Computed values

Compound, Space group, System, Theory, Remark, Calculated electronic band gap [eV], measured
CaMgCu2Sb2, P-3m1, -, optPBE-vdW, -, 0.00, -
Mn2SnPb3, Fmm2, -, rev-vdW-DF2, -, 0.00, -
rock salt ScP, Fm-3m, -, DFT-PBEsol, -, 0.00, band gap = 1.1 eV (p to d gap)
ErAgTe2, P-421m, at 4 GPa, hybrid DFT (HSE06), doubtful, 1.41, -
AuCoO2, P63/mmc, -, hybrid DFT (HSE06), -, 1.44, -
In5AlP3Sb3, P3m1, -, SCAN, -, 0.00, -
BaCu2SnGe, I4mm, "+2.4% biaxial strain in the (001) plane, other dimensions held", hybrid DFT (HSE06), -, 0.00, -
TaP, Cmcm, (001) in-plane biaxial strain of +1%, DFT (LDA), -, 0.00, "unstrained TaP (I41md): band gap = 0 eV (metallic, no gap)"